Calculated properties

A Cl atom occupying a P lattice site in TiPt₅P [P4/mmm] (1 of 4 replaced) was studied in SG4, where its substitution energy E_sub equals 4.2 eV.
An isolated sheet of BaBi₂O₄ [R3̄m] (1-layer-thick film) was studied in TASK, where its ionization potential equals 4.5 eV.
Within PBEsol, ordered Hg₀.₂Zn₀.₈Te [I4̄m2] is found to have an elastic modulus C13 of 39.36 GPa, an elastic modulus C33 of 66.38 GPa, an elastic modulus C44 of 28.88 GPa, a νH of 0.307, a polycrystalline longitudinal sound velocity of 3.508 km s⁻¹ and a transverse wave speed cT in a polycrystalline solid of 1.852 km s⁻¹.
Mn₃FePt₂Al₆ [I4mm] was studied in PET-OMat-S (machine-learned potential), where its V/N equals 13 A^3/atom.
A neutral Ta-site vacancy (site 2 of 3) in HfTa₅C₆ [P3̄m1] (48-atom supercell, referenced to the pure elements) was studied in HSE06 (remark: doubtful: it includes the strain energy of another functional's geometry), where its formation enthalpy equals 4.6 eV.
A Mn atom occupying a Ni lattice site (next to 12 Ni) in Ni₇Sn [Fm3̄m] (1 of 28 replaced) was studied in MACE-MPA-0 (machine-learned potential), where its substitution energy E_sub equals -0.7 eV.
The (11-20) surface of CoNiCu4 [P3m1] (3.7 Å film) was studied in HSE06, where its E_vac − EF equals 4.3 eV.
A Co atom occupying a Pt lattice site (site 2 of 2) in orthorhombic Pt₃Si (1 of 24 replaced) was studied in r2SCAN+rVV10 (remark: doubtful: it includes the strain energy of another functional's geometry), where its substitution energy E_sub equals 0.6 eV.
Sb substituting for Pb (site 7 of 7) in Pb7S4Se3 [Cm] (1 in 21) was studied in HSE06, where its calculated largest gap near EF equals 0.832 eV and its calculated E_gap (HOMO-LUMO) equals 0.000 eV.
Within HSE06, LaPtPdIn [R3m] is found to have a near-Fermi-level density of states (DOS, window half-width ≈ 0.2 eV) of 0.447 states/eV per atom and a Fermi velocity averaged over the Fermi surface of 6.633 10⁵ m/s.
Ti2WAl [Fm-3m] was studied in r2SCAN+SOC, where its near-Fermi-level density of states (DOS, window half-width ≈ 0.2 eV) equals 0.580 states/eV per atom and its Fermi velocity averaged over the Fermi surface equals 3.282 10⁵ m/s.
The (100) surface of TiSiSb [P4/nmm] (5.4 Å film) was studied in SOGGA, where its near-Fermi-level density of states (DOS, window half-width ≈ 0.2 eV) equals 0.842 states/eV per atom.
Lu substituting for Y in SrYAuSe3 [Cmcm] (16.7% Lu) was studied in HSE06, where its calculated largest gap near EF equals 2.016 eV and its calculated E_gap (HOMO-LUMO) equals 2.016 eV.
A Nb atom occupying a Sc lattice site in zircon scandium vanadate (1 of 6 replaced) was studied in r2SCANh, where its calculated largest gap near EF equals 3.336 eV and its calculated E_gap (HOMO-LUMO) equals 0.337 eV. When undoped ScVO4 (I41/amd) is measured, the optical gap is 3.49 eV (77 K, lowest band of the luminescence excitation spectrum).
Within PBEsol, Cs3KNa2As2 [C2/m] is found to have a V/N of 42 A^3/atom.
Within r²SCAN, a Cu atom occupying a Hg lattice site (site 8 of 8) in Cd₂Hg₈S₅Se₅ [Cm] (1 of 16 replaced) is found to have an a of 30.53 Å, a cell length b of 4.226 Å, a cell length c of 8.468 Å, an avg. dopant–NN distance (4 neighbors) of 2.358 Å and a per-atom volume change ΔV/V0 of -2.063 %.
A Pd atom occupying a Cu lattice site in Au₂CuSn₃ [P2₁/m] (1 of 4 replaced) was studied in r²SCAN, where its near-Fermi-level density of states (DOS, window half-width ≈ 0.4 eV) equals 0.340 states/eV per atom.
Pd₃MnS₄ [P4₂/m] was studied in MACE-MPA-0 (machine-learned potential), where its elastic modulus C44 equals 14.77 GPa, its maximum zone-centre vibrational frequency of the computational cell equals 360.4 cm⁻¹, its νH equals 0.383, its polycrystalline longitudinal sound velocity equals 4.942 km s⁻¹, its transverse wave speed cT in a polycrystalline solid equals 2.156 km s⁻¹ and its ΘD (elastic) equals 275.3 K.
Zn substituting for Pd (next to 2 Ga, 2 In and 7 Pd) in Pd8InGa2 [Immm] (1 in 24) was studied in r²SCAN, where its substitution energy E_sub equals -0.3 eV.
Within SOGGA11, a neutral Pd-site vacancy (8-fold site) in MgY₂Pd₃Al₄ [P4̄m2] (40 atoms/cell) is found to have a near-Fermi-level density of states (DOS, window half-width ≈ 0.4 eV) of 0.587 states/eV per atom.
the (110) MgZrPdAg surface [F4̄3m] (18.6-Å-thick slab) was studied in r²SCAN, where its near-Fermi-level density of states (DOS, window half-width ≈ 0.2 eV) equals 0.629 states/eV per atom.
Within PET-MAD-S 1.6 (machine-learned potential), CaRh2Al2 [P4/mbm] is found to have a softest optical mode frequency at q = 0 (negative if unstable) of -86.03 cm⁻¹.
the (110) VAgAl₂ surface [P4/mmm] (3.9-Å-thick slab) was studied in r²SCAN, where its ⟨dNN⟩ equals 2.615 Å, its film thickness measured between the outermost atomic centers equals 2.193 Å and its closest atom–atom distance equals 2.412 Å.
Within HSE06+D3, an isolated sheet of Sc₂BiSbTe₆ [Cm] (1-layer-thick film) (remark: doubtful) is found to have a CBM depth below vacuum of 4.2 eV.